First-principles data

crystal & symmetry & case & method & bulk modulus B0 [GPa] & experiment \\
\hline
PtSi & Pm-3m & - & PBE & 185 & - \\
CsCl-type LaCd & Pm-3m & - & PBEsol & 51 & - \\
TlCl & Pm-3m & - & PET-MAD-S 1.6 (machine-learned potential) & 26 & bulk modulus = 23.6 GPa (cubic, single crystal, 293 K, from single-crystal elastic constants) \\
Ti4TaC2N3 & R3m & - & PET-MAD-S 1.6 (machine-learned potential) & 254 & - \\
ScInN2 & P4/mmm & - & PET-OMat-S (machine-learned potential) & 177 & - \\
SrTi2GeO6 & P4/mmm & - & PBEsol & 191 & - \\
Ge & I4/mmm & - & PBE & 45 & Ge (4-coordinated, Fd-3m): bulk modulus = 75 GPa \\
TaSiC2 & P3m1 & - & PET-OMAD-S (machine-learned potential) & 207 & - \\
B2 NiSi & Pm-3m & - & PBE & 172 & NiSi (Pnma): bulk modulus = 165 GPa (powder, 300 K, synchrotron X-ray diffraction in a diamond anvil cell) \\
LiZn2InSe4 & I-42m & - & PET-OMAD-S (machine-learned potential) & 46 & - \\
2H-WS2 & P63/mmc & - & rev-vdW-DF2 & 60 & bulk modulus = 61 GPa \\
Hf4C3Si & P63/mmc & - & PET-MAD-S 1.6 (machine-learned potential) & 184 & - \\
bcc Sr & - & - & r2SCAN & 10 & Sr (fcc, Fm-3m): bulk modulus = 11.6 GPa \\
CdZn5S6 & P3m1 & - & Stillinger-Weber (force field) & 78 & - \\
GaAlO3 & Pm-3m & at the lattice parameters of InAlO3 & MACE-MPA-0 (machine-learned potential) & 144 & - \\
GeSi7C8 & R3m & - & SevenNet-l3i5 (machine-learned potential) & 205 & - \\